Calculated properties

[PBEsol] monoclinic Cs2 Pt1 Te2 (C2/m, #12): mean atomic volume = 37.0 Å³/atom
[PBEsol] monoclinic Al1 Ga5 P4 Sb2 (Cm, #8): mean atomic volume = 22.9 Å³/atom
[r2SCAN] monoclinic Fe3 Ga3 Hf1 Ir1 Rh2 Ti2 (Cm, #8): mean atomic volume = 13.5 Å³/atom
[PET-MAD-S 1.6+D3(BJ) (machine-learned potential)] monoclinic In1 Sb1 Se1 (Pm, #6): mean atomic volume = 33.0 Å³/atom
[PET-MAD-S 1.6 (machine-learned potential)] tetragonal Rh1 Ru1 Ti1 Zn1 (P4mm, #99): mean atomic volume = 13.9 Å³/atom
[BEEF-vdW] Au4Ag2Cd2Sn (C2/m): mean atomic volume = 20.6 Å³/atom
[MACE-MPA-0 (machine-learned potential)] Tl2HgSnTe4 (I-42m): mean atomic volume = 35.1 Å³/atom; vs observed: volume = 31.54 Å³/atom (175 K, diffraction)
[HISS] monoclinic Cd3 Te5 Zn2 (Cm, #8): mean atomic volume = 32.1 Å³/atom
[PET-MAD-S 1.6 (machine-learned potential)] SrScPt2Zn (I-4m2): mean atomic volume = 21.2 Å³/atom
[PET-MAD-S 1.6 (machine-learned potential)] orthorhombic Hf1 Mo1 S2 Se1 Te1 (Imm2, #44): mean atomic volume = 23.2 Å³/atom
[PBEsol] orthorhombic InS (Pnnm): mean atomic volume = 23.1 Å³/atom; vs observed: volume = 23.29 Å³/atom (diffraction)
[r²SCAN-L] ScPd2Pb (Fm-3m): mean atomic volume = 18.6 Å³/atom
[PBEsol] HgS (P42/mnm): mean atomic volume = 26.7 Å³/atom; vs observed: HgS (F-43m): volume = 25.05 Å³/atom (diffraction)
[MACE-MPA-0 (machine-learned potential)] monoclinic Ga6 P5 Sb1 (Cm, #8): mean atomic volume = 21.9 Å³/atom
[PBEsol] TiMo (Pmmn): mean atomic volume = 15.6 Å³/atom
[PBEsol] monoclinic Ga3 In1 P3 Sb1 (Cm, #8): mean atomic volume = 23.4 Å³/atom